Computed values

Cd$_{8}$S$_{5}$Se$_{2}$Te [P3m1, trigonal]
functional: GGA-PBEsol
volume: 27 Å³/atom

Cd$_{4}$Sn$_{3}$S$_{7}$ [Imm2, orthorhombic]
functional: DFT-LDA
volume: 21 Å³/atom

TaV$_{2}$Rh$_{3}$Ni$_{6}$ [C2/m, monoclinic]
functional: GGA-PBEsol
volume: 12 Å³/atom

D8m Mo$_{5}$Si$_{3}$
functional: MACE-MPA-0 (machine-learned potential)
volume: 14 Å³/atom
expt.: volume = 14.17 Å³/atom (diffraction)

Ag$_{4}$NpO$_{5}$ [I4/m, tetragonal]
functional: r2SCAN meta-GGA
volume: 14 Å³/atom

Sr$_{3}$RhC$_{3}$P$_{2}$N [Pm, monoclinic]
functional: SevenNet-l3i5 (machine-learned potential)
volume: 23 Å³/atom

PtNb$_{2}$Te$_{6}$ [C2/m, monoclinic]
functional: rev-vdW-DF2
volume: 26 Å³/atom

Hf$_{3}$Ti$_{3}$CoSeS [P$\bar{6}$, hexagonal], -1.6% biaxial strain in the (0001) plane
functional: PET-OMAD-S (machine-learned potential)
volume: 16 Å³/atom

RuCoSi [P4/nmm, tetragonal], -3% biaxial strain in the (001) plane
functional: GGA-PBEsol
volume: 12 Å³/atom

Sr2ScCuO6 [Fm-3m]
functional: r2SCAN meta-GGA
volume: 12 Å³/atom

Sc$_{6}$Zr$_{3}$SO$_{2}$ [C2/m, monoclinic]
functional: GGA-PBEsol
volume: 18 Å³/atom

Hf$_{5}$CrN$_{6}$ [C2/m, monoclinic]
functional: HSE06 hybrid DFT
remark: not the ground state
volume: 11 Å³/atom

Ca$_{2}$PbCl$_{6}$ [P$\bar{3}$1m, trigonal], -0.75% biaxial strain in the (0001) plane
functional: r²SCAN+D3(BJ)
volume: 29 Å³/atom

β-NiZn [Pm-3m]
functional: PET-OMat-S (machine-learned potential)
volume: 12 Å³/atom
expt.: volume = 12.30 Å³/atom (diffraction)

PdCu$_{2}$Te$_{6}$ [P$\bar{3}$1m, trigonal]
functional: r2SCAN meta-GGA
volume: 24 Å³/atom

IrAlCl6 [C2/m]
functional: r²SCAN+rVV10
volume: 22 Å³/atom

MgAg2SnSe4 [I-42m]
functional: PET-OMAD-S (machine-learned potential)
volume: 27 Å³/atom

ordered Cd$_{0.75}$Hg$_{0.25}$Te [Fmm2, orthorhombic], +0.75% uniaxial strain along [110]
functional: HSE06 hybrid DFT
volume: 35 Å³/atom

HfZr2CoNi2Al3 [Amm2], -2% biaxial strain in the (001) plane
functional: HSE06 hybrid DFT
volume: 15 Å³/atom

Ga5Al3TeSe7 [P3m1]
functional: PET-OMat-S+D3(BJ) (machine-learned potential)
volume: 25 Å³/atom

orthorhombic Ti$_{3}$Sn
functional: r²SCAN+D3(BJ)
volume: 17 Å³/atom

Al3PAs2 [I-4m2]
functional: MN15
volume: 22 Å³/atom

Sn [C2/m, monoclinic]
functional: BEEF-vdW
volume: 41 Å³/atom
expt.: Sn (I41/amd): volume = 27.05 Å³/atom (diffraction)

Mn3FeNi2 [P4/mmm]
functional: MACE-MPA-0 (machine-learned potential)
volume: 12 Å³/atom